Q: What does vdW-DF-cx give for the (110) surface of SnSi2 (I4/mmm) (4.7 Å film) (remark: doubtful: the k-mesh, or the interpolation on it, may be too coarse)?
A: The density of states within about 0.2 eV of the Fermi energy is 0.525 states/eV per atom.

In experiments on NbN (phase not stated), the work function is 3.92 eV.
Task: estimate the PBE result for the (11-20) face of WC-type NbN (8.9 Å thick).
Answer: workfunction 4.06 eV

Task: estimate the PBE0@PBE result for the (11-20) face of CdZnTe2 (R3m) (8.9 Å thick).
Answer: computed Eg^dir 3.097 eV

Task: estimate the HSE06 result for Cd3S2Se (P3m1).
Answer: computed band-gap energy 1.65 eV

Task: estimate the r2SCAN+D4 result for CsKBi2O6 (Fm-3m).
Answer: V/N 15.5 Å³/atom

Task: estimate the vdW-DF-cx result for Nb at the Ti position (site 1 of 2) in HfZrTi2Se8 (Pmm2) (on 1 of 4 sublattice sites) (remark: doubtful: it includes the strain energy of another functional's geometry).
Answer: ΔE_sub 1.28 eV

Q: What does LDA give for the (100) face of ScInN2 (C2/m) (13.6 Å thick)?
A: The E_surf is 1.16 J m⁻².

In the lab, bulk SiC (4H, P63mc) shows a band gap of 3.26 eV (300 K).
Task: estimate the HSE06 result for the (10-10) face of 4H-SiC (10.7 Å thick hydrogen-passivated film).
Answer: computed band-gap energy 3.58 eV

Task: estimate the PBE result for Al4SbPAs2 (Pm).
Answer: calculated Vickers hardness (empirical relation) 5.511 GPa, longitudinal acoustic velocity (polycrystalline average) 5.682 km/s, transverse elastic wave velocity in the polycrystal 3.230 km/s and elastic Debye temperature θD 368.8 K

Q: What does AM05 give for Al2InB3Sb3As3 (Cm)?
A: The density of states within about 0.4 eV of the Fermi energy is 0.121 states/eV per atom.

Experiment gives CaSnO3 (R-3) a volume of 13.29 Å³/atom (diffraction).
Task: estimate the PBEsol+D3 result for CaSnO3 (R-3).
Answer: V/N 13.2 Å³/atom

Q: What does PBE give for SnGeO4 (Pmn2_1)?
A: The lattice constant a is 3.082 Å, the cell length b is 9.332 Å and the c lattice constant is 4.630 Å.

Task: estimate the r2SCAN result for SnGe (F-43m).
Answer: Poisson's ratio from the Hill-averaged bulk and shear moduli 0.232, longitudinal acoustic velocity (polycrystalline average) 4.312 km/s, transverse elastic wave velocity in the polycrystal 2.548 km/s and elastic Debye temperature θD 274.3 K

Task: estimate the PBEsol result for a neutral S-on-Se antisite (site 2 of 2) in a sheet of Mo3S4Se2 (27-atom cell).
Answer: computed widest band gap in the vicinity of the Fermi level 1.702 eV and computed E_LUMO − E_HOMO 1.702 eV

Q: What does PBE+D3(BJ) give for a neutral Al vacancy defect (site 2 of 4) in InAl4Sb5 (Cm) (supercell of 30 atoms)?
A: The maximum site-projected spin moment is 0.247 μB.

Measurements on bulk CoFe (phase not stated) find a band gap of 0 eV (metallic, no gap).
Task: estimate the LDA (VWN) result for the (100) surface of CoFe (Cmmm) (6.9 Å film).
Answer: computed band-gap energy 0.00 eV

Q: What does SevenNet-l3i5 (machine-learned potential) give for Ru2CoNi (Pmmm)?
A: The bulk elastic modulus is 247 GPa.

When SnO2 (P42/mnm) is measured, the ionisation energy is 7.9 eV (valence band maximum relative to vacuum).
Task: estimate the PBE+D3(BJ) result for the (100) face of rutile SnO2 (P4_2/mnm) (7.2 Å thick).
Answer: E_vac − E_VBM 7.98 eV

Q: What does LDA give for a sheet of 3R-NbSe2 (R3m) (1 layer)?
A: The cleavage energy Ecl is 0.31 J m⁻².

Task: estimate the MACE-MPA-0 (machine-learned potential) result for Mg2Cd2ZnCuO6 (Cm).
Answer: ΔHf -1.62 eV/atom

Q: What does PET-OMat-S (machine-learned potential) give for Mn2Fe5Co (C2/m)?
A: The bulk elastic modulus is 147 GPa.

Task: estimate the PBE result for the (11-20) face of SnGeSi4 (P3m1) (8.1 Å thick hydrogen-passivated film).
Answer: E_vac − E_CBM 3.48 eV

Task: estimate the PBEsol result for Ag substituting for Sr in cubic SrTiO3 (Pm-3m) (1 in 8) (remark: doubtful).
Answer: ΔE_sub 7.89 eV

Q: What does PET-OMAD-S (machine-learned potential) give for a neutral Ti vacancy defect (next to 2 Pt and 6 Si) in Ti4Pt3NiSi8 (Pm) (pure-element reservoirs, 32-atom supercell)?
A: The energy of formation is 2.07 eV.

Q: What does r2SCAN give for the (100) surface of GaAlAs2 (Pmn21) (8.1 Å film)?
A: The E_vac − E_VBM is 5.65 eV.

Q: What does rev-vdW-DF2 give for the (100) surface of PtPdSi2 (Pmn21) (5.3 Å film)?
A: The workfunction is 4.89 eV.

Experimentally, InTe (tetragonal, I4/mcm) has a hole mass of 0.26 m_e.
Q: What does PBE+D3(BJ) give for InTe (P-6m2) (remark: doubtful: the gap is so narrow that the bands may be inverted)?
A: The orientationally averaged effective hole mass (harmonic average) is 0.076 m_e.

Q: What does MACE-MPA-0 (machine-learned potential) give for Li4TaBiNbVO12 (R3)?
A: The elastic Debye temperature θD is 410.6 K.

Experimentally, bulk AlN (2H wurtzite, P63mc) has a band gap of 6.3 eV (direct).
Q: What does SCAN give for the (0001) face of layered hexagonal AlN (18.8 Å thick)?
A: The computed band-gap energy is 3.63 eV.

Q: What does MACE-MPA-0 (machine-learned potential) give for the (100) face of TaMo2 (Fmmm) (4.8 Å thick)?
A: The E_surf is 3.29 J m⁻².

In the lab, GaAs (F-43m) shows a bulk modulus of 75.5 GPa.
Task: estimate the GFN1-xTB (tight binding) result for ZB GaAs.
Answer: bulk elastic modulus 57 GPa

When Mg0.5Zn0.5O (alloy) is measured, the band gap is 4.5 eV (film).
Q: What does PBE give for MgZnO2 (Pmn2_1)?
A: The computed widest band gap in the vicinity of the Fermi level is 1.809 eV and the computed E_LUMO − E_HOMO is 1.809 eV.